## Ag11CuSn4 [Pm], (001)-plane biaxial strain: -2%
DFT-PBE results
remark: doubtful: the k-mesh, or the interpolation on it, may be too coarse
density of states within about 0.4 eV of the Fermi level: 0.259 states/eV per atom

## Cu3Ni [I4/mmm]
MEAM (force field) results
volume: 12 Å³ per atom

## W2Mo2Te5SSe2 [Cm], (100)-plane biaxial strain: -1.2%
rVV10 results
hole mass (harmonic mean over directions): 1.762 m_e
energy relative to the unstrained cell: 3.550 meV/atom
mean in-plane stress, positive in tension: -1.992 GPa

## Ag3AlGa2S3Se3 [Cm]
rVV10 results
volume: 23 Å³ per atom

## α-calcium fluoride, +3% strain applied along the [001] axis
PET-OMat-S (machine-learned potential) results
energy relative to the unstrained cell: 5.325 meV/atom
uniaxial stress, positive in tension: 4.059 GPa

## Ge2BiSbS5 [R3m]
PET-MAD-S 1.6 (machine-learned potential) results
remark: doubtful: it includes the strain energy of another functional's geometry
energy of formation: -0.2 eV per atom

## lanthanum yttrium oxide (LaYO3) [P3m1], (10-10)-plane biaxial strain: -1.5%
GW (G0W0@PBE) results
calculated band gap: 5.6 eV

## calcium carbonate (CaCO3) [Pnma]
DFT-PBE results
lattice constant a: 6.668 Å
lattice constant b: 8.522 Å
lattice constant c: 4.543 Å
density: 2.575 g/cm³
mean distance to the nearest neighbour: 1.515 Å
shortest distance from C to its first shell of neighbours: 1.292 Å
experimental value: a = 7.158, b = 8.476, c = 4.129 Å (diffraction, on the paper's own axes), density = 2.92 g/cm³ (aragonite, powder)

## Ga2AlN3 [Imm2]
MACE-MPA-0 (machine-learned potential) results
volume: 11 Å³ per atom

## ordered Mg0.75Zn0.25O [R-3m], 6 GPa
DFT-PBE results
calculated smallest direct gap: 3.616 eV

## Bi2GaSbTe6, ultrathin sheet, constrained to the Bi2InSbTe6 lattice
MS2 results
hole mass (harmonic mean over directions): 0.735 m_e

## MnOsSn [P63/mmc]
DFT-PBEsol results
density of states within about 0.2 eV of the Fermi level: 0.837 states/eV per atom
spin polarisation near the Fermi level: 20.01 %
largest spin moment on one atom: 2.934 μB